Calculations on cubic AlLaO3 (space group Pm-3m) with r2SCAN yield a cell volume per atom of 11 Å³/atom. Experimentally, it has a volume of 11.11 Å³/atom (diffraction).
With MS2, we obtain for wurtzite BAs (space group P63mc) a stiffness matrix element C33 of 395.4 GPa and a stiffness matrix element C44 of 115.6 GPa.
With WC, we obtain for SnHfPb2O6 (space group Amm2) a computed minimum direct band gap of 2.320 eV.
With MACE-MPA-0 (machine-learned potential), we obtain for VWTa3C5 (space group Imm2) an enthalpy of formation of -0.4 eV/atom.
With EAM (force field), we obtain for B2 AgMg (uniaxial strain ∥ [110]: +3%) a strain energy per atom of -0.052 meV atom⁻¹ and a tension-positive uniaxial stress of 0.268 GPa.
Calculations on BaCaW2O8 (space group I-4) (at 15 GPa) with HSE06 yield a computed bandgap energy of 5.5 eV.
Calculations on a 2D sheet of MoWCdO6 with LDA yield an average DOS within approximately ±0.2 eV of the Fermi level of 0.417 states/eV per atom.
With GFN1-xTB (tight binding), we obtain for SnSi5C6 (space group P3m1) (under biaxial strain of +2.4% in the (0001) plane, other dimensions fixed) a m_h* (harmonic average over directions) of 1.444 mₑ, a strain energy per atom of 20.61 meV atom⁻¹ and an average in-plane normal stress (+ tensile, − compressive) of 11.21 GPa.
With r2SCAN, we obtain for Mo2NbN3 (space group P-6) a lattice constant a of 5.146 Å, a c-axis length of 2.891 Å, a mass density of 8.188 g/cm^3, an average nearest-neighbor distance of 2.036 Å, a shortest N–neighbor distance in the first coordination shell of 1.976 Å and a longest N bond length in the first coordination shell of 2.162 Å.
Calculations on SnPb4Ge5 (space group I-4) with LAK yield an enthalpy of formation of 0.2 eV/atom.
Calculations on VCrKO4 (space group Pmmn) with r2SCAN yield a magnetization M of 0.0 Bohr magnetons per atom.
With PBE, we obtain for AlGaInSb3 (space group Imm2) (biaxially strained by -1% in the (100) plane) a strain energy per atom of 1.852 meV atom⁻¹ and an average in-plane normal stress (+ tensile, − compressive) of -0.905 GPa.
With r2SCAN+D3(BJ), we obtain for MoNbS3Se (space group P3m1) a lattice constant a of 3.280 Å, a c-axis length of 12.43 Å, a mass density of 5.220 g/cm^3, an average nearest-neighbor distance of 2.457 Å, a shortest Se–neighbor distance in the first coordination shell of 2.576 Å and a longest Se bond length in the first coordination shell of 2.576 Å.
Calculations on GeSiO4 (space group P21) with PBE yield a cell volume per atom of 14 Å³/atom.
With PBEsol, we obtain for W3MoSi8 (space group P2/m) (remark: without LO-TO splitting) a highest Γ-point phonon frequency of 446 cm-1.
Calculations on NbMo5N6 (space group C2/m) with vdW-DF (remark: doubtful: it includes the strain energy of another functional's geometry) yield an enthalpy of formation of -0.7 eV/atom.
Calculations on ReV3S4Se4 (space group P-6m2) with PBE+D3(BJ) yield a mass density of 6.025 g/cm^3, an average nearest-neighbor distance of 2.409 Å, a lattice constant a of 3.233 Å, a c-axis length of 23.84 Å and a ⟨d⟩ from the V site to its 6 NNs of 2.432 Å.
Calculations on Ag2Sc (space group I4/mmm) with WC yield an average DOS within approximately ±0.2 eV of the Fermi level of 0.394 states/eV per atom.
Calculations on Al2Ru4NbTi (space group P4/mmm) (biaxially strained by +1% in the (001) plane) with r2SCAN yield a lattice constant a of 4.359 Å, a c-axis length of 6.061 Å, a mass density of 8.636 g/cm^3, an average nearest-neighbor distance of 2.651 Å, a shortest Al–neighbor distance in the first coordination shell of 2.648 Å and a longest Al bond length in the first coordination shell of 2.662 Å.
Calculations on CuAsSe2 (space group I-42d) with PBEsol yield a ΔE (vs. R3m phase) of 30.56 meV atom⁻¹.
With r2SCAN+rVV10, we obtain for WTaSi2 (space group Pmmm) (under 3 GPa) a cell volume per atom of 15 Å³/atom.
Calculations on WTaS2Se2 (space group P-6m2) (uniaxial strain ∥ [11-20]: +0.8%) with PBE yield an average DOS within approximately ±0.2 eV of the Fermi level of 0.436 states/eV per atom.
Calculations on TaZr5C4 (space group P3m1) (under 4.5 GPa) with r2SCAN yield a cell volume per atom of 15 Å³/atom.
Calculations on Ta2HfCaO8 (space group P2) with PBE yield a cell volume per atom of 13 Å³/atom.